Volume, by material and method

Tl4HfSe4 (P-1). Calculations give 28.67 Å³/atom with r2SCAN+rVV10. In the lab it is 28.61 Å³/atom (296 K, diffraction).

C8H10BrN3O2 (Cc). Calculations give 9.56 Å³/atom with r2SCAN+rVV10. Measurements give 9.86 Å³/atom (100 K, diffraction).

C22H16N2O (P1). Calculations give 9.35 Å³/atom with r2SCAN+rVV10. In the lab it is 9.95 Å³/atom (293 K, diffraction).

C4O2SCl4 (C2/c). Calculations give 18.56 Å³/atom with r2SCAN+rVV10. In the lab it is 19.09 Å³/atom (150 K, diffraction).

monoclinic CsSnCl3. Calculations give 33.08 Å³/atom with r2SCAN+rVV10, 35.37 Å³/atom with r²SCAN and 33.53 Å³/atom with GGA-PBEsol. Measurements give 34.30 Å³/atom (diffraction).

C8H5ClN4 (P-1). Calculations give 10.74 Å³/atom with vdW-DF3-opt2, 10.98 Å³/atom with rVV10, 11.02 Å³/atom with r2SCAN+D3(BJ), 11.31 Å³/atom with HSE06+D3(BJ) and 11.15 Å³/atom with r2SCAN+D3(BJ)-ATM. Measurements give 11.48 Å³/atom (187 K, diffraction).

K2Co(SeO4)2·2H2O (P-1). Calculations give 12.51 Å³/atom with r2SCAN+U, 13.42 Å³/atom with PET-OMat-S (machine-learned potential) and 12.51 Å³/atom with GGA-PBEsol. Measurements give 12.52 Å³/atom (diffraction).

Tm2Te4O11 (C2/c). Calculations give 14.04 Å³/atom with r2SCANh, 14.13 Å³/atom with r²SCAN and 13.79 Å³/atom with r2SCAN+rVV10. In the lab it is 14.14 Å³/atom (diffraction).

C6H6BiCl4N3 (P-1). Calculations give 14.53 Å³/atom with r2SCAN+rVV10. Measurements give 15.19 Å³/atom (200 K, diffraction).

Na3LaMn3O3(AsO4)3 (P63/m). Calculations give 13.17 Å³/atom with r2SCAN+U. In the lab it is 13.03 Å³/atom (293 K, diffraction).

YTiGe (I4/mmm). Calculations give 21.26 Å³/atom with SevenNet-0 (machine-learned potential), 19.64 Å³/atom with DFT-LDA, 21.17 Å³/atom with r²SCAN, 21.2 Å³/atom with GGA-PBE and 20.34 Å³/atom with GGA-PBEsol. In the lab it is 20.85 Å³/atom (diffraction).

Mn2SiS4 olivine. Calculations give 19.4 Å³/atom with HSEsol, 19.39 Å³/atom with r2SCAN+rVV10 and 19.69 Å³/atom with r²SCAN. Measurements give 20.00 Å³/atom (diffraction).